Computed values

compound; symmetry; system; measured; functional; remark; result
TaMnPt2; P4/mmm; -; -; r2SCAN; -; "largest atomic moment 4.07 μB; magnetisation 0.00 T; size of the spin polarisation at Fermi level 0.00 %; lead of parallel spins over the best other order -156 meV per magnetic atom"
alpha-MnMoO4-type chromium(III) vanadate; -; -; -; r2SCAN+U+rVV10; -; "density 3.96 g/cm³; energy above competing phases 15 meV/atom"
zircon-type ZrSiO4; -; gap: HSE06; -; the Bethe-Salpeter equation (on r2SCAN's bands); -; "binding energy of the lowest singlet exciton by the Bethe-Salpeter equation 1.079 eV; separation of the lowest singlet from the first that isn't dark 0.000 meV; height of the lowest singlet exciton above the lowest triplet 114.9 meV"
intermetallic Nb4Re; R-3m, rhombohedral; (10-17) facet; -; r2SCAN; -; surface energy 2.92 J/m²
CdO6Sb2; P-31m, trigonal; neutral O vacancy (V_O), at the O-rich extreme; -; HSE06; -; formation energy 3.62 eV
GeHg7Mg8S32Zn16; P-42m, tetragonal; (221) facet; -; r2SCAN; may be polar; surface energy 0.63 J/m²
Ca2Bi2Se5; P-3m1; -; -; r2SCAN+rVV10; -; net magnetic moment 0.00 μB per atom
Li4V5O10; P-1; -; -; r2SCAN+U; -; "largest atomic moment 1.45 μB; magnetisation 0.00 T; lead of parallel spins over the best other order -29 meV per magnetic atom"
intermetallic Ti3Pd7; C2/m, monoclinic; (001) facet; -; r2SCAN; -; work function 4.21 eV
lithium nickel oxide Li2NiO3; C2/m, monoclinic; -; -; r2SCAN+U+rVV10, without spin-orbit coupling, at 300 K; -; "density-of-states mass of the electrons 3.04 mₑ; density-of-states mass of the holes 4.12 mₑ"
dipalladium silicide (Pd2Si); P-62m, hexagonal; (0001) facet, slab: large; -; r2SCAN; -; adsorption energy of CO by r2SCAN -1.114 eV
AlNbO4; I41md; -; -; r2SCAN; -; formation energy -3.03 eV per atom
PRhS; P213, cubic; (210) facet; -; r2SCAN; -; surface energy 1.72 J/m²
alpha-GeTe; R3m; -; -; r2SCAN; -; "density-of-states mass of the electrons 0.48 mₑ; density-of-states mass of the holes 0.84 mₑ; electrons' least distance to the next band, among the states near their edge 0.23 eV; electron mass in the lightest direction 0.09 mₑ; electron mass in the heaviest direction 0.29 mₑ; distance from the electrons' edge to the other spin's 0.00 eV"
intermetallic Ti3Re2Cd; P4/mmm, tetragonal; (001) facet; -; r2SCAN; -; surface energy 1.28 J/m²
scandium thallium boride Sc3TlB; Pm-3m, cubic; -; -; PBEsol; -; "density 5.85 g/cm³; energy above competing phases 99 meV/atom; states at Fermi level 0.93 per eV per atom"
Pr2PdO4; Cmce; -; -; r2SCAN; -; formation energy -2.76 eV per atom
Ti6PdSn; Pm-3; -; -; r2SCAN; -; formation energy -0.32 eV per atom
intermetallic Mn5Co3; Cmmm, orthorhombic; (100) facet; -; r2SCAN; on the MnCo side of (100), next to Co and Mn; "barrier to splitting adsorbed N2 in r2SCAN 1.13 eV; barrier to splitting gaseous N2 in r2SCAN 0.12 eV; energy of N2's fragments side by side in r2SCAN -1.91 eV; transition-state energy for splitting N2 in r2SCAN 0.12 eV"
vanadium cobalt boride VCo2B4; Immm, orthorhombic; (114) facet, non-spin-polarized; -; r2SCAN; -; surface energy 2.90 J/m²
AgAs2In3Te2; P-4m2, tetragonal; -; -; HSE06; -; "theoretical least direct gap 0.38 eV; theoretical band gap with spin-orbit coupling 0.22 eV; density 5.71 g/cm³; energy above competing phases 12 meV/atom"
KErTe2; R-3m; -; -; r2SCAN; -; formation energy -1.65 eV per atom
scandium zirconium nitride ScZr2N3; Immm, orthorhombic; -; -; r2SCAN; -; "elongation of the equilibrium shape 1.02; flatness of the equilibrium shape 1; mean surface energy of the equilibrium shape 1.57 J/m²; formation energy of a 5 nm particle -1.880 eV per atom; sphericity of the equilibrium shape 0.81"
PrBi2O4Br; P4/mmm; -; volume 17.89 Å³/atom (diffraction); r2SCAN; -; volume 18.4 Å³ per atom